First-principles data

## Cs2HgCl4 in Pnma, No. 62
r²SCAN0 results
volume: 36.6 Å³ per atom
lab value: volume = 35.14 Å³/atom (diffraction)

## BaY2ZnO5 in Pnma, No. 62
revPBE results
formation energy: -2.71 eV per atom

## 3C-Ag
optB86b-vdW results
lattice constant a: 4.094 Å
lab value: a = 4.08 Å

## thiospinel FeCr2S4
rVV10 results
spin moment of Fe: 2.89 μB
spin moment of Cr: 2.52 μB
lab value: ordered moment = 4.2 μB (powder, for Fe, neutron diffraction), ordered moment = 2.64 μB (for Cr, at 4 K, by neutron diffraction, on a powder)

## NaBa2Cu3S5 in C2/m, No. 12
DFT-PBE results
volume: 21.7 Å³ per atom
lab value: volume = 21.35 Å³/atom (293 K, diffraction)

## C15 ScAl2
MACE-MPA-0 (a learned potential that was trained on PBE), at its own relaxed structure and not DFT's results
volume: 18.3 Å³ per atom

## B2 CoAl
PBE+D3 results
isotropic shear modulus: 132 GPa
isotropic Young's modulus: 324 GPa
isotropic Poisson's ratio: 0.224
elastic constant C11: 331 GPa
elastic constant C12: 128 GPa
elastic constant C13: 128 GPa
lab value: Young's modulus = 300 GPa

## CsMnBr3 in P6_3/mmc, No. 194
rev-vdW-DF2 results
remark: in its own antiferromagnetic order
net magnetic moment: 0.00 μB per atom

## hcp Sc in P6_3/mmc, No. 194
r²SCAN+D3 results
spin moment of Sc: 0.45 μB

## Co2FeGa in Fm-3m, No. 225
revTPSS results
formation energy: -0.29 eV per atom
lab value: formation enthalpy = -103.2 kJ/mol (powder, 298 K, high-temperature direct synthesis calorimetry)

## TlTaS3 in Pnma, No. 62
BLYP results
volume: 27.3 Å³ per atom
lab value: volume = 22.97 Å³/atom (diffraction)

## RbTbSe2 in R-3m, No. 166
r²SCAN0 results
lattice constant a: 4.228 Å
lattice constant c: 23.814 Å
lab value: a = 4.22, c = 23.631 Å (153 K, diffraction)

## Ta2NiS5 in Cmcm
DFT-HSE06 results
calculated band gap: 0.56 eV
lab value: band gap = 0.3 eV (single crystal, 15 K, electronic Raman scattering)

## hcp Zn in P6_3/mmc, No. 194
rVV10 results
longitudinal speed of sound: 3.77 km/s
transverse speed of sound: 2.16 km/s
Debye temperature: 263 K
lab value: longitudinal speed of sound = 4200 m/s, transverse speed of sound = 2.41 km/s (293 K, isotropic solid), Debye temperature = 327 K (low-temperature value)

## perovskite KMgF3 in Pm-3m, No. 221
r²SCAN+D4 results
isotropic shear modulus: 52.3 GPa
isotropic Young's modulus: 129 GPa
isotropic Poisson's ratio: 0.229
elastic constant C11: 152 GPa
elastic constant C12: 42.8 GPa
elastic constant C13: 42.8 GPa
lab value: shear modulus = 47 GPa (cubic perovskite), Poisson's ratio = 0.233 (perovskite, single crystal, 293 K, Hill average of single-crystal constants, ultrasonic pulse), C11 = 138 GPa, C12 = 44.1 GPa (298 K, ultrasonic pulse superposition)

## La4FeSb2S10 in Pbcm, No. 57
DFT-HSE06 results
volume: 22.6 Å³ per atom
lab value: volume = 22.43 Å³/atom (293 K, diffraction)